Q: What does PET-OMat-S (machine-learned potential) give for AlCuRu (space group I4mm)?
A: The bulk modulus is 163 GPa.

Experimentally, SnCoNb (F-43m) has a thermal conductivity of 9.8 W/(m K) (polycrystal, 323 K, less the electrons' part, laser flash).
Q: What does PBEsol give for SnCoNb half-Heusler?
A: The lowest optical phonon at the zone centre (negative if imaginary) is 212.8 cm⁻¹, the mean lattice thermal conductivity at 300 K is 20.45 W/(m K) and the mean lattice thermal conductivity at 300 K with a single isotope of each element is 21.01 W/(m K).

In the lab, CdTe (F-43m) shows a volume of 34.01 Å³/atom (diffraction).
Task: estimate the MACE-MPA-0 (machine-learned potential) result for zinc-blende cadmium(II) telluride.
Answer: volume 37 Å³ per atom

In the lab, NbN (Fm-3m) shows a plasma energy of 10.6 eV (film, ellipsometry) and a plasma energy of 8.89 eV (film, Drude-Lorentz fit to a published dielectric function).
Q: What does r²SCAN give for anti-NiAs-type niobium mononitride (biaxial ε_∥ = +2%, (0001) plane)?
A: The density of states within about 0.2 eV of the Fermi level is 0.195 states/eV per atom, the mean Fermi velocity is 4.703 10⁵ m/s, the Drude plasma energy (mean over directions) is 3.298 eV, the Drude plasma energy (in the basal plane) is 3.074 eV, the Drude plasma energy (along c) is 3.705 eV and the resistivity times mean free path, ρλ (mean over directions) is 22.57 10⁻¹⁶ Ω m².